First-principles data

Calculations on Ba3Ir(CN)3 in P-6 with DFT-r2SCAN yield a largest atomic moment of 0.04 μB, a magnetisation of 0.05 T, a size of the spin polarisation at Fermi level of 28 % and a lead of parallel spins over the best other order of 36 meV per magnetic atom.
With r²SCAN+U, we obtain for strontium chromite in #123 a largest atomic moment of 1.62 μB, a magnetisation of 0.00 T and a lead of parallel spins over the best other order of -58 meV per magnetic atom. Experiment gives SrCrO3 (tetragonal perovskite, P4/mmm) an ordered moment of 0.8 μB (for Cr, minority tetragonal phase).
With r²SCAN+U, we obtain for Fe<sub>3</sub>O<sub>2</sub>F<sub>4</sub> in #38 a largest atomic moment of 3.93 μB, a magnetisation of 0.11 T and a lead of parallel spins over the best other order of -140 meV per magnetic atom.
With r²SCAN+U, we obtain for CsMgVF6 in Imma a largest atomic moment of 1.52 μB, a magnetisation of 0.00 T and a lead of parallel spins over the best other order of -1 meV per magnetic atom.
With DFT-r2SCAN, we obtain for O3-type sodium chromium disulfide a largest atomic moment of 2.82 μB, a magnetisation of 0.49 T and a lead of parallel spins over the best other order of 0.0 meV per magnetic atom. In experiments on NaCrS2 (R-3m), the ordered moment is 3 μB (O3-type layered, rhombohedral, for Cr, quoted experimental value).
With r²SCAN+U, we obtain for Cs2MgFeO4 in I-4 a largest atomic moment of 3.13 μB, a magnetisation of 0.00 T and a lead of parallel spins over the best other order of -1.5 meV per magnetic atom.
Calculations on Co<sub>3</sub>S<sub>8</sub> (cobalt sulfide) in #148 with DFT-r2SCAN yield a largest atomic moment of 0.46 μB, a magnetisation of 0.07 T, a size of the spin polarisation at Fermi level of 100 % and a lead of parallel spins over the best other order of 11 meV per magnetic atom.
Calculations on Pr<sub>2</sub>NiSiO<sub>6</sub> in #148 with DFT-r2SCAN (remark: 4f moments left out) yield a largest atomic moment of 1.65 μB, a magnetisation of 0.00 T and a lead of parallel spins over the best other order of -6 meV per magnetic atom.
With r²SCAN+U, we obtain for TiNbO<sub>3</sub> (titanium niobium oxide) in #161 a largest atomic moment of 0.74 μB, a magnetisation of 0.00 T and a lead of parallel spins over the best other order of -61 meV per magnetic atom.
With r²SCAN+rVV10, we obtain for CoSeBr<sub>2</sub> in #43 (remark: the magnetic order is undecided) a largest atomic moment of 2.01 μB, a magnetisation of 0.12 T and a lead of parallel spins over the best other order of 0.6 meV per magnetic atom.
Calculations on CuMnO(PO4) in C2/c with r²SCANh yield a largest atomic moment of 3.35 μB, a magnetisation of 0.40 T and a lead of parallel spins over the best other order of -15 meV per magnetic atom.
With r²SCAN+U, we obtain for CrVF4 in C2/m a largest atomic moment of 3.10 μB, a magnetisation of 0.15 T and a lead of parallel spins over the best other order of -0.6 meV per magnetic atom.
Calculations on Ni<sub>2</sub>Fe(CN)<sub>6</sub> in #162 with DFT-r2SCAN yield a largest atomic moment of 1.61 μB, a magnetisation of 0.26 T and a lead of parallel spins over the best other order of 1 meV per magnetic atom.
Calculations on Ca<sub>4</sub>FeO<sub>5</sub> (calcium iron oxide) in #166 with r²SCAN+U (remark: the magnetic order is undecided) yield a largest atomic moment of 3.55 μB.
With r²SCAN+rVV10, we obtain for AcBiFe2O6 in Pmc21 a largest atomic moment of 3.72 μB, a magnetisation of 0.00 T and a lead of parallel spins over the best other order of -315 meV per magnetic atom.
With DFT-r2SCAN, we obtain for FeTcF<sub>6</sub> (iron technetium fluoride) in #148 a largest atomic moment of 3.50 μB and a magnetisation of 0.00 T.
Calculations on Na<sub>2</sub>AgHgF<sub>7</sub> (sodium silver mercury fluoride) in #74 with DFT-HSE06 yield a largest atomic moment of 0.98 μB and a magnetisation of 0.00 T.
With r²SCAN+rVV10, we obtain for KCuMnSe<sub>2</sub> (potassium copper manganese selenide) in #66 a largest atomic moment of 4.01 μB, a magnetisation of 0.00 T and a lead of parallel spins over the best other order of -266 meV per magnetic atom.
With DFT-r2SCAN, we obtain for copper metasilicate in #51 a largest atomic moment of 0.71 μB, a magnetisation of 0.00 T and a lead of parallel spins over the best other order of -3 meV per magnetic atom.
With DFT-r2SCAN, we obtain for the Fe-Pd-Au compound FePd<sub>2</sub>Au in #139 a largest atomic moment of 3.52 μB, a magnetisation of 0.77 T, a size of the spin polarisation at Fermi level of 37 % and a lead of parallel spins over the best other order of 103 meV per magnetic atom.
With DFT-r2SCAN, we obtain for KCuMnF6 in I-4m2 a largest atomic moment of 3.17 μB, a magnetisation of 0.28 T, a size of the spin polarisation at Fermi level of 100 % and a lead of parallel spins over the best other order of 17 meV per magnetic atom.
With DFT-r2SCAN, we obtain for Fe<sub>2</sub>In<sub>2</sub>Cr<sub>7</sub>S<sub>16</sub> (iron indium chromium sulfide) in #160 a largest atomic moment of 3.46 μB, a magnetisation of 0.45 T and a lead of parallel spins over the best other order of -49 meV per magnetic atom.
Calculations on NiFeCl<sub>4</sub> (nickel iron chloride) in #74 with DFT-PBE yield a largest atomic moment of 3.53 μB, a magnetisation of 0.54 T, a size of the spin polarisation at Fermi level of 100 % and a lead of parallel spins over the best other order of 6 meV per magnetic atom.
Calculations on uranium rhodium germanium in #189 with DFT-r2SCAN yield a largest atomic moment of 2.09 μB, a magnetisation of 0.46 T, a size of the spin polarisation at Fermi level of 74 % and a lead of parallel spins over the best other order of 15 meV per magnetic atom. Measurements on URhGe (Pnma) find a saturation moment per atom of 0.13 μB (ordered moment, per U). Measurements on URhGe (orthorhombic TiNiSi type, Pnma) find an ordered moment of 0.4 μB (for U).
Calculations on monoclinic AlMn6YO9 in No. 8 with r²SCAN+U yield a largest atomic moment of 4.03 μB, a magnetisation of 0.00 T and a lead of parallel spins over the best other order of -144 meV per magnetic atom.
Calculations on the Sc-Fe-Ru compound ScFeRu<sub>2</sub> in #225 with DFT-r2SCAN yield a largest atomic moment of 3.33 μB, a magnetisation of 0.00 T, a size of the spin polarisation at Fermi level of 0.0 % and a lead of parallel spins over the best other order of -25.9 meV per magnetic atom.
Calculations on MnMoCl<sub>6</sub> (manganese molybdenum chloride) in #148 with r²SCAN+U yield a largest atomic moment of 4.48 μB, a magnetisation of 0.19 T and a lead of parallel spins over the best other order of -26 meV per magnetic atom.
With r²SCAN+U+rVV10, we obtain for O3-NaTiO<sub>2</sub> a largest atomic moment of 0.68 μB, a magnetisation of 0.00 T and a lead of parallel spins over the best other order of -17 meV per magnetic atom.
Calculations on KCuAs in P63/mmc with DFT-r2SCAN yield a largest atomic moment of 0.05 μB, a magnetisation of 0.03 T, a size of the spin polarisation at Fermi level of 30 % and a lead of parallel spins over the best other order of 0.0 meV per magnetic atom.
With r²SCAN+U, we obtain for ZnAlCrO<sub>4</sub> (zinc aluminum chromium oxide) in #115 a largest atomic moment of 2.42 μB, a magnetisation of 0.00 T and a lead of parallel spins over the best other order of -28 meV per magnetic atom.
With DFT-PBE, we obtain for BaFe2O4 in P6322 a largest atomic moment of 3.14 μB and a magnetisation of 0.00 T. Experiment gives BaFe2O4 (gamma, stuffed tridymite, orthorhombic Cmc2_1, Cmc21) an ordered moment of 3.74 μB (for Fe, 300 K, neutron powder diffraction).
With DFT-r2SCAN, we obtain for V<sub>3</sub>Cr<sub>2</sub>Al<sub>2</sub>C<sub>3</sub> (vanadium chromium aluminum carbide) in #166 a largest atomic moment of 1.70 μB, a magnetisation of 0.00 T, a size of the spin polarisation at Fermi level of 0.0 % and a lead of parallel spins over the best other order of -1 meV per magnetic atom.